DFT results

- corundum-type In2O3 [#167]: r2SCAN (remark: doubtful: it includes the strain energy of another functional's geometry) formation enthalpy -1.86 eV per atom [measured: formation enthalpy -925.92 kJ/mol (α, 298 K)]
- chalcopyrite CuGaSe2 [#122]: PET-OMAD-S (machine-learned potential) volume per atom 21.5 Å³ per atom [measured: volume 21.76 Å³/atom (293 K, diffraction)]
- rhombohedral Al4BiAs2Sb(11-20) surface [#160], 4.3 Å slab: PBE+D3 valence band maximum below the vacuum level 5.05 eV
- yttrium scandium indium nitride YScInN3, slab cut parallel to the (010) plane, ≈7-Å-thick layer with the outermost Y substituted by Bi, indices in the ordered crystal's lattice basis: PBE average distance from each atom to its closest neighbor 2.283 Å, thickness between the outermost atoms 5.140 Å, distance from a substituted site to the nearest host atom in the film 2.461 Å
- rhombohedral indium gallium telluride InGaTe2 [#166], Zn substitutional on Ga, 1 out of 7: PBEsol energy of substitution 0.00 eV
- HfTa2C3 [I4/mmm], (001) surface, 20.2 Å film: PBE work function Φ 3.71 eV
- orthorhombic gallium aluminum arsenide GaAl5As6 [#25], Sb substitutional on As (site 2 of 4), 1 out of 12: PET-OMAD-S (machine-learned potential) energy of substitution 0.66 eV
- hexagonal Fe2Se3O9 [#176], neutral vacancy on the Fe sublattice, 28-atom host supercell: WC (remark: not the ground state) total spin magnetic moment of the cell 10 μ_B, largest atomic spin magnetic moment 3.847 μ_B
- HfGe5N8 [I-4]: HSE06 theoretical largest gap near EF 2.881 eV, theoretical HOMO-LUMO gap 2.881 eV
- trigonal scandium indium nitride Sc2InN3 [#164], O substitutional on N (next to 6 Sc), 1 out of 12: PBEsol energy of substitution -2.44 eV
- orthorhombic vanadium tungsten silicide VWSi4(010) surface [#65], 7.8 Å slab: PBEsol density of states within about 0.2 eV of the Fermi energy 0.638 states/eV per atom
- CsAg4Se3 [P4/mmm], N substituting for Se (4-fold site), 1 in 12: vdW-DF-C09 (remark: doubtful: it includes the strain energy of another functional's geometry) energy of substitution 3.49 eV
- rhombohedral In2C3N6 [#167]: PBE+D4 (remark: doubtful: it includes the strain energy of another functional's geometry) formation enthalpy 0.01 eV per atom
- MoSeTe [P63mc], sheet, 2 layers: rev-vdW-DF2 average distance from each atom to its closest neighbor 2.610 Å, thickness between the outermost atoms 10.26 Å, average interlayer spacing 6.770 Å
- monoclinic nickel tin antimonide Ni3Sn2Sb2(001) surface [#12], 15.3 Å slab: PBEsol average distance from each atom to its closest neighbor 2.556 Å, vertical distance between the film's topmost and bottommost nuclei 13.44 Å, smallest interatomic separation 2.440 Å
- Si5C3Ge2 [Cm]: PBEsol unit cell dimension a 11.96 Å, b lattice parameter 3.165 Å, length of lattice vector c 8.650 Å, conventional unit cell angle β 122.5 degrees